DFT results

NiCu (Cmmm) by PBE (remark: doubtful) → average DOS within approximately ±0.2 eV of the Fermi level 0.910 states/eV per atom
WSTe (P$\bar{6}$m2) by r²SCAN+rVV10 → average volume per atom 21.5 Å^3/atom
Pb$_3$In$_5$ (C222) by LDA (remark: without LO-TO splitting) → top zone-centre optical mode 124 cm-1
NaBaNbBiO$_6$ (F$\bar{4}$3m) by LDA → average DOS within approximately ±0.2 eV of the Fermi level 0.180 states/eV per atom
KBiCl4, sheet by PW91 → electron affinity (EA) 4.86 eV
2H-chromium diselenide, +1% equibiaxial strain in (0001) by rev-vdW-DF2 → theoretical band gap E$_g$ 0.42 eV; vs lab value: CrSe2 (1H (trigonal prismatic) monolayer, P63/mmc): band gap 0.75 eV (monolayer, film, nanostructure, scanning tunneling spectroscopy)
Cr2ZrTiN4 (Pmm2), +1% uniaxial strain along [010] by MACE-MPA-0 (machine-learned potential) → average volume per atom 9.7 Å^3/atom
PdIn (Pm$\bar{3}$m) by r2SCAN → average volume per atom 17.5 Å^3/atom
ordered Cd$_{0.5}$Zn$_{0.5}$Te (P$\bar{4}$m2) by PBE+D3(BJ) → electron effective mass 0.07 m_0
CSiO$_4$ (P$\bar{3}$m1) by PBE → mass density 2.061 g cm⁻³, average nearest-neighbor distance 1.464 Å, cell parameter a 4.899 Å, c 8.072 Å, average distance from the C site to its 4 nearest neighbors 1.444 Å
lithium metaarsenate (LiAsO$_3$) (R$\bar{3}$c), +0.5% equibiaxial strain in (0001) by RPBE → theoretical band gap E$_g$ 2.57 eV
Cs3AgO (P63/mmc) by MACE-MPA-0+D3(BJ) (machine-learned potential) → modulus of rigidity (Hill average) 9.10 GPa, aggregate Young's modulus Y (VRH) 21.79 GPa, C$_{11}$ 22.98 GPa, C$_{12}$ 6.73 GPa, C$_{13}$ 4.00 GPa, C$_{33}$ 33.35 GPa